C12HNF10 (C2): calculated and measured properties

Volume: lab: 11.48 Å³/atom (130 K, diffraction) | calculated: r2SCAN+rVV10 10.81 Å³/atom